[DFT-r2SCAN] Fe1 Mo3 S4 (space group #2): V/N = 17.0 A^3/atom [experimental value: volume = 16.79 Å³/atom (diffraction)]
[DFT-HSE06] Na2ZnGeO4 (space group I-4): V/N = 13.2 A^3/atom [experimental value: Na2ZnGeO4 (Pc): volume = 13.26 Å³/atom (diffraction)]
[r2SCAN+rVV10] Rb3Li2CuMg2ZnTeS5 (space group Imm2): V/N = 23.3 A^3/atom
[DFT-r2SCAN] barium metaniobate (BaNb2O6) (space group #162): V/N = 15.6 A^3/atom [experimental value: BaNb2O6 (P21/c): volume = 13.86 Å³/atom (diffraction)]
[DFT-r2SCAN] Al3 Ir5 Mg3 Os3 Sn5 Ta8 (space group #160): V/N = 17.9 A^3/atom
[r2SCAN+rVV10] Be3 Se4 Zn1 (space group #31): V/N = 18.3 A^3/atom
[DFT-r2SCAN] Bi1 Pd4 Pt4 S1 (space group #139): V/N = 16.9 A^3/atom
[r2SCAN+rVV10] Be1 N2 Sn1 (space group #33): V/N = 10.9 A^3/atom
[r2SCAN+rVV10] Sb2As2Te3 (space group P-3m1): V/N = 30.4 A^3/atom
[r2SCAN+rVV10] In1 S6 Ta3 (space group #189): V/N = 21.8 A^3/atom
[DFT-r2SCAN] fluorite-type uranium dinitride: V/N = 12.2 A^3/atom [experimental value: volume = 12.40 Å³/atom (diffraction)]
[revTPSS] Cu2 I5 V1 (space group #8): V/N = 30.8 A^3/atom